According to r²SCAN, CoRhSr2Si2 (space group P-4m2, No. 115) ((001)-plane biaxial strain: +3.6%) has an ε⊥ (normal to the (001) plane) of -4.257 %.
According to HSE, SbNO (space group I212121) has a theoretical smallest valence-to-conduction band gap at the same k-point of 2.957 eV, an isotropic shear modulus μ (Hill approximation) of 13.67 GPa, a VRH Young's modulus of 34.70 GPa, a Poisson's ratio (Voigt–Reuss–Hill average) of 0.269, a polycrystalline longitudinal sound velocity of 3.253 km s⁻¹ and a transverse elastic wave velocity in the polycrystal of 1.829 km s⁻¹.
At the PET-OMAD-S (machine-learned potential) level, Ta6PdSn (space group P3) (remark: without LO-TO splitting) shows a highest optical phonon frequency at Γ of 225 1/cm.
At the r²SCAN level, In2Au (space group Pnma, No. 62) ((001)-plane biaxial strain: -3%) (remark: doubtful) shows an elastic strain energy of 10.37 meV atom⁻¹.
According to r²SCAN, MoTi3C4 (space group I4/mmm, No. 139) has a density of states within about 0.2 eV of the Fermi energy of 0.287 states/eV per atom.
According to HSE, Ti3C2O (space group C2/m, No. 12) has a formation energy per atom of -1.64 eV atom⁻¹.
According to MS1, MnP-type NiSi (space group Pnma) (+4.5% shear strain between [001] and [010]) has a density of states within about 0.2 eV of the Fermi energy of 0.276 states/eV per atom.
According to HSE06+D3(BJ), C32H22Br2O2 (space group P-1) (at 2 GPa) (remark: without LO-TO splitting) has a highest optical phonon frequency at Γ of 3270 1/cm.
At the r²SCAN level, MgZnTe2 (space group Pmn21) (+1% uniaxial strain along [100]) shows a volume of 31.2 A^3/atom.
According to mTASK, SnIrTiLi (space group F-43m, No. 216) (cell parameters taken from LiHfIrSn) has an electron band mass of 1.69 m_0.
At the vdW-DF-cx level, GaHg2RbTe4 (space group I222, No. 23) shows an electron band mass of 0.21 m_0.
At the optB86b-vdW level, GaCoV2 (space group Immm, No. 71) (+1.12% [001]/[010] shear strain) shows a theoretical Eg of 0.00 eV.
According to r²SCAN, Hf3GeC2 (space group P63/mmc, No. 194) has a density of states within about 0.4 eV of the Fermi energy of 0.258 states/eV per atom.
According to r²SCAN, Cu4NiSi2S7 (space group C2) (at 3 GPa) has a unit-cell edge length a of 11.48 angstrom, a b of 5.129 angstrom, a unit-cell parameter c of 8.088 angstrom, a ρ_calc of 4.194 g cm⁻³, an average nearest-neighbour interatomic distance of 2.165 angstrom and a minimum first-shell distance around Ni of 2.243 angstrom. In experiments on Cu4NiSi2S7 (C2), a = 11.551 Å (on the paper's own axes).
According to GGA-PBEsol, Rh4CoSrP2 (space group Immm, No. 71) has a formation energy per atom of -0.69 eV atom⁻¹.
At the MACE-MPA-0 (machine-learned potential) level, InCuAgTe3 (space group Cm, No. 8) shows a lowest zone-centre optic mode frequency (negative when imaginary) of 40.66 1/cm.